| Crystal | Space group | Case | experimental value | Functional | Result |
|---|---|---|---|---|---|
| cubic BaFeO3 | - | - | BaFeO3 (R3m): volume 13.08 Å³/atom (293 K, diffraction) | PET-OMat-S (machine-learned potential) | volume 13.1 A^3/atom |
| CoIrSi2V2 | P-4m2 | - | - | DFT (PBEsol) | volume 14.2 A^3/atom |
| SiO2 (silica) | P6322 | -2% uniaxial deformation along [1-100] | - | MACE-MPA-0 (machine-learned potential) | strain energy -0.122 meV per atom; uniaxial stress σ (positive in tension) -1.756 GPa |
| AgI6MnSnTl | R3 | - | - | PET-OMat-S (machine-learned potential) | volume 38.8 A^3/atom |